{"compound": "trigonal W4STe7", "space_group": "#156", "method": "HSE06", "calculated maximum bandgap in the neighbourhood of the Fermi energy [eV]": 0.367, "calculated HOMO-LUMO gap [eV]": 0.367}
{"compound": "monoclinic Y2ZrO5", "space_group": "#15", "system": "Cl(O) (site 3 of 3), 1 in 20", "method": "HSE06", "calculated maximum bandgap in the neighbourhood of the Fermi energy [eV]": 4.143, "calculated HOMO-LUMO gap [eV]": 1.472, "total spin moment per cell [μ_B]": 1, "largest local spin magnetic moment μ_spin [μ_B]": 0.187}
{"compound": "tetragonal BTO", "space_group": "#99", "system": "Sr(Ba), 1 in 8", "observed": "BaTiO3 (P4mm): band gap = 3.1 eV (undoped, approximate)", "method": "GW (G0W0 from PBEsol)", "calculated maximum bandgap in the neighbourhood of the Fermi energy [eV]": 3.565, "calculated HOMO-LUMO gap [eV]": 3.565}
{"compound": "rhombohedral Sc6AlN7", "space_group": "#148", "method": "DD-r2SCANH", "calculated maximum bandgap in the neighbourhood of the Fermi energy [eV]": 1.262, "calculated HOMO-LUMO gap [eV]": 1.262}
{"compound": "chalcopyrite CuBSe2", "system": "Ta(Cu), 1 in 8", "method": "SCAN", "calculated maximum bandgap in the neighbourhood of the Fermi energy [eV]": 0.828, "calculated HOMO-LUMO gap [eV]": 0.266}
{"compound": "RbMgSbBr6", "space_group": "P312", "method": "MN15", "calculated maximum bandgap in the neighbourhood of the Fermi energy [eV]": 5.290, "calculated HOMO-LUMO gap [eV]": 5.290}
{"compound": "stannite Cu2CdSiTe4", "space_group": "#121", "system": "Be(Cu), 1 in 8", "method": "HSE06", "calculated maximum bandgap in the neighbourhood of the Fermi energy [eV]": 1.185, "calculated HOMO-LUMO gap [eV]": 0.000}
{"compound": "monoclinic InGa4Al3N8", "space_group": "#8", "method": "HSE06", "calculated maximum bandgap in the neighbourhood of the Fermi energy [eV]": 3.172, "calculated HOMO-LUMO gap [eV]": 3.172}
{"compound": "4H-SiC", "space_group": "P63mc", "system": "S substituting for C (site 1 of 2), 1 in 16", "observed": "undoped SiC (4H, P63mc): band gap = 3.23 eV (approximate)", "method": "rSCAN", "calculated maximum bandgap in the neighbourhood of the Fermi energy [eV]": 0.498, "calculated HOMO-LUMO gap [eV]": 0.498}
{"compound": "tetragonal In2S2Se", "space_group": "#109", "system": "P(S), 1 in 16", "method": "vdW-DF-C09", "remark": "doubtful", "calculated maximum bandgap in the neighbourhood of the Fermi energy [eV]": 0.977}
{"compound": "monoclinic KFeAgF6", "space_group": "#5", "method": "HSE06", "calculated maximum bandgap in the neighbourhood of the Fermi energy [eV]": 2.959, "calculated HOMO-LUMO gap [eV]": 2.959, "largest local spin magnetic moment μ_spin [μ_B]": 4.203}
{"compound": "orthorhombic TaVO5", "space_group": "#26", "method": "DSH", "calculated maximum bandgap in the neighbourhood of the Fermi energy [eV]": 4.002, "calculated HOMO-LUMO gap [eV]": 4.002}
{"compound": "tetragonal CuGaBr4", "space_group": "#82", "system": "Cl(Br), 1 in 20", "method": "HSE06", "calculated maximum bandgap in the neighbourhood of the Fermi energy [eV]": 3.518, "calculated HOMO-LUMO gap [eV]": 3.518}
{"compound": "monoclinic SnS (tin monosulfide)", "space_group": "#11", "system": "P(S), 1 in 16", "observed": "undoped SnS (herzenbergite, Pnma): band gap = 1.1 eV (indirect)", "method": "r2SCAN+rVV10", "calculated maximum bandgap in the neighbourhood of the Fermi energy [eV]": 0.205, "calculated HOMO-LUMO gap [eV]": 0.000}
{"compound": "K2SnHfSe4", "space_group": "P2/m", "system": "neutral Sn vacancy, 32-atom cell", "method": "HSE06", "calculated maximum bandgap in the neighbourhood of the Fermi energy [eV]": 0.724, "calculated HOMO-LUMO gap [eV]": 0.724}
{"compound": "orthorhombic Cs2RbOCl", "space_group": "#63", "system": "F(O), 1 in 6", "method": "HSE06", "calculated maximum bandgap in the neighbourhood of the Fermi energy [eV]": 1.739, "largest local spin magnetic moment μ_spin [μ_B]": 0.006}
{"compound": "monoclinic InSeS", "space_group": "#14", "system": "Ga(In), 1 in 8", "method": "M05", "calculated maximum bandgap in the neighbourhood of the Fermi energy [eV]": 3.058, "calculated HOMO-LUMO gap [eV]": 3.058}
{"compound": "tetragonal Ba2CuSi2O7", "space_group": "#113", "system": "Sb(Si), 1 in 8", "method": "HSE06", "remark": "doubtful", "calculated maximum bandgap in the neighbourhood of the Fermi energy [eV]": 2.207}
{"compound": "HgGaAlS3Se", "space_group": "P1", "system": "neutral Ga vacancy, 35-atom cell", "method": "DD-RSH-CAM", "calculated maximum bandgap in the neighbourhood of the Fermi energy [eV]": 1.291, "calculated HOMO-LUMO gap [eV]": 1.220, "total spin moment per cell [μ_B]": 1, "largest local spin magnetic moment μ_spin [μ_B]": 0.471}
{"compound": "orthorhombic YLu2TaO7", "space_group": "#63", "method": "GAM", "calculated maximum bandgap in the neighbourhood of the Fermi energy [eV]": 3.470, "calculated HOMO-LUMO gap [eV]": 3.470}
{"compound": "tetragonal Zn2SnSe4", "space_group": "#121", "system": "Sb(Sn), 1 in 5", "method": "PBEsol", "remark": "doubtful", "calculated maximum bandgap in the neighbourhood of the Fermi energy [eV]": 0.437}
{"compound": "rhombohedral GaS (gallium(II) sulfide)", "space_group": "#166", "system": "Ru(Ga), 1 in 14", "observed": "GaS (3-layer polytype, R-3m): band gap = 2.55 eV (film, room-temperature photoluminescence)", "method": "r2SCANh", "remark": "doubtful: the run may have ended in a false, metastable or unconverged electronic or spin state", "calculated maximum bandgap in the neighbourhood of the Fermi energy [eV]": 0.726, "calculated HOMO-LUMO gap [eV]": 0.000}
{"compound": "monoclinic indium tantalate", "system": "Ir(Ta), 1 in 4", "method": "MS-B86bl", "calculated maximum bandgap in the neighbourhood of the Fermi energy [eV]": 1.665, "calculated HOMO-LUMO gap [eV]": 0.062}
{"compound": "coesite (silica)", "observed": "SiO2 (amorphous, fused silica): band gap = 9.0 eV (298 K)", "method": "r2SCAN+rVV10", "calculated maximum bandgap in the neighbourhood of the Fermi energy [eV]": 6.401, "calculated HOMO-LUMO gap [eV]": 6.401}
{"compound": "monoclinic BaHfWN4", "space_group": "#11", "system": "Se(N) (site 1 of 3), 1 in 16", "method": "DD-RSH-CAM", "remark": "doubtful", "calculated maximum bandgap in the neighbourhood of the Fermi energy [eV]": 1.590}
{"compound": "monoclinic ScTl2BiS4", "space_group": "#10", "method": "PBEsol", "calculated maximum bandgap in the neighbourhood of the Fermi energy [eV]": 0.388, "calculated HOMO-LUMO gap [eV]": 0.388}
{"compound": "chalcopyrite CuAlS2", "space_group": "I-42d", "system": "Au substituting for Al, 1 in 8", "observed": "undoped CuAlS2 (chalcopyrite, I-42d): band gap = 3.5 eV (direct)", "method": "r2SCAN", "remark": "doubtful: the moment doesn't fit the electron count, so bands are partly filled on this k-mesh", "calculated maximum bandgap in the neighbourhood of the Fermi energy [eV]": 1.964, "calculated HOMO-LUMO gap [eV]": 0.000}
{"compound": "tetragonal RbLiTe", "space_group": "#129", "system": "O(i)×, 48-atom cell", "method": "HSE06", "calculated maximum bandgap in the neighbourhood of the Fermi energy [eV]": 2.904, "calculated HOMO-LUMO gap [eV]": 2.904}
{"compound": "U3O8", "space_group": "P-62m", "observed": "U3O8 (Amm2): band gap = 1.89 eV (film, UV-vis spectroscopy)", "method": "HISS", "remark": "doubtful", "calculated maximum bandgap in the neighbourhood of the Fermi energy [eV]": 2.788}
{"compound": "hexagonal BaSn3O4", "space_group": "#190", "system": "Sr(Ba), 16.7% Sr", "method": "PBEsol", "calculated maximum bandgap in the neighbourhood of the Fermi energy [eV]": 1.755, "calculated HOMO-LUMO gap [eV]": 1.755}
{"compound": "normal spinel magnesium aluminate", "system": "Pd(Al), 1 in 16", "method": "DD-RSH-CAM", "calculated maximum bandgap in the neighbourhood of the Fermi energy [eV]": 5.287, "calculated HOMO-LUMO gap [eV]": 5.287, "total spin moment per cell [μ_B]": 1, "largest local spin magnetic moment μ_spin [μ_B]": 0.672}
{"compound": "tetragonal AgAlGeSe4", "space_group": "#82", "observed": "AgAlGeSe4 (phase not stated): optical gap = 2.02 eV (298 K)", "method": "DD-RSH-CAM", "calculated maximum bandgap in the neighbourhood of the Fermi energy [eV]": 2.753, "calculated HOMO-LUMO gap [eV]": 2.753}